First-principles data

formula  symmetry  system  theory  remark  result  expt.
HfCoNiSi2(100) surface  I-4m2  d_slab = 3.7 Å  DFT (PBEsol)  -  vacuum work function 4.5 eV  -
Ga2Al2N3P  P3m1  neutral Ga vacancy defect (v_Ga) (4-fold site), 32-site supercell  DFT (PBE)  doubtful  density of states N(E) averaged over approximately E_F ± 0.4 eV 0.209 states/eV per atom  -
ordered Si0.625Ge0.375  P-43m  -  DFT (LDA)  -  highest Gamma-point phonon wavenumber of the calculated cell 476.5 cm^-1; alloy formation energy referenced to the Fd-3m phases of germanium and silicon 11.67 meV atom⁻¹  -
CuAlSnO4  Imma  -  DFT (LDA)  -  max. atomic spin moment m_s 0.131 μB  -
Hg2Zn3S2Te3  Cm  substitutional Cu impurity at the Zn site (Cu_Zn) (site 1 of 3), 1/9 substitution  MACE-MPA-0 (machine-learned potential)  -  ΔE_sub 0.8 eV  -
Ga2Al2PSb3  R3m  neutral P-on-Ga antisite (next to 3 P and 1 Sb), 32-atom cell, from the pure elements  DFT (LDA)  doubtful: it includes the strain energy of another functional's geometry  E_form 1.8 eV  -
ZrTiO4  P2/c  neutral Ti vacancy, 36-atom cell  DFT (PBE)  -  computed largest eigenvalue gap in the neighborhood of the Fermi level 2.247 eV; computed electronic gap between occupied and empty levels 0.087 eV  undoped ZrTiO4 (alloy, Pbcn): band gap 3.65 eV (diffuse reflectance at room temperature)
AgMgZn  Cmcm  -  DFT (r2SCAN)  -  atomic volume 18 Å³/atom  -